First-principles data

| Compound | Space group | Method | Volume [Å³/atom] | lab value |
|---|---|---|---|---|
| Al₄Ge₄NiS₁₂Zn₂ | I4̄2m | r²SCAN+rVV10 | 22.7 | - |
| In₅Te | P3̄m1 | r²SCAN+rVV10 | 28.3 | - |
| ClO₄Rb | I4₁/amd | r²SCAN+rVV10 | 15.7 | ClO4Rb (Pnma): volume 16.82 Å³/atom (diffraction) |
| Bi₂NaTa₁₃ | P4/mmm | r²SCAN+rVV10 | 19.5 | - |
| O₄ScV | C2/c | r²SCAN+rVV10 | 10.2 | O4ScV (I41/amd): volume 11.72 Å³/atom (diffraction) |
| C₃F₄ | Pbcn | r²SCAN+rVV10 | 11.3 | C3F4 (P21/c): volume 12.88 Å³/atom (100 K, diffraction) |
| Ge₃₄Sb₅ | P1̄ | r²SCAN+rVV10 | 24.1 | - |
| LiO₃₂Sr₁₅ | Cm | r²SCAN0 | 13.6 | - |
| hexagonal GeSb2Te4 | R-3m | r²SCAN+D4 | 31.2 | - |
| F₂Pb₂S | I4/mmm | r²SCAN+rVV10 | 19.3 | - |
| RuV₆W | I4/mmm | DFT (r2SCAN) | 13.5 | - |
| FeSbTi | P4₂/mmc | DFT (r2SCAN) | 17.9 | - |
| BiBrCdO₂ | P4mm | r²SCAN+rVV10 | 21.1 | - |
| CFe₂LaSi₂ | I4/mmm | DFT (PBEsol) | 14.8 | - |
| Au₇In₃Pd₈ | Cmmm | vdW-DF-cx | 16.4 | - |
| AlCu₄La | Cmmm | DFT (r2SCAN) | 16.2 | - |
| In₃SSe₂ | Pnnm | r²SCAN+rVV10 | 25.4 | - |
| NiPt₃W₂ | Cm | DFT (r2SCAN) | 14.5 | - |
| Ge₂In₂SeTe | R3m | r²SCAN+rVV10 | 29.2 | - |
| Ba₄CaFe₆LaO₁₆ | P4/mmm | r²SCAN+U | 13.2 | - |
| Bi₇Li₆Te₁₄ | R3̄ | r²SCAN+rVV10 | 30.0 | - |
| Ti2FeCo | Fm-3m | DFT (r2SCAN) | 13.2 | - |
| Cu2ScGaO4 | P2/m | hybrid DFT (HSE06) | 11.9 | - |
| CuPSr | P6₃/mmc | r²SCAN+rVV10 | 20.4 | - |
| MgBeTe2 | I-42d | DFT (r2SCAN) | 27.7 | - |
| Ta2CTe2 | P-3c1 | rev-vdW-DF2 | 20.3 | - |
| CoMnO₂ | R3̄m | DFT (r2SCAN) | 10.1 | - |
| As₃KSi₃ | Pbam | DFT (r2SCAN) | 25.6 | - |
| Al₁₇N₃O₂₁ | Cm | r²SCAN+rVV10 | 9.1 | - |
| Al₅Co₄Si | P3m1 | DFT (r2SCAN) | 13.0 | - |
| Sm₂(O₂)(SeO₃)₂·2H₂O | P2₁/c | r²SCAN+rVV10 | 12.5 | - |
| SrWN2 | P63/mmc | DFT (r2SCAN) | 12.3 | - |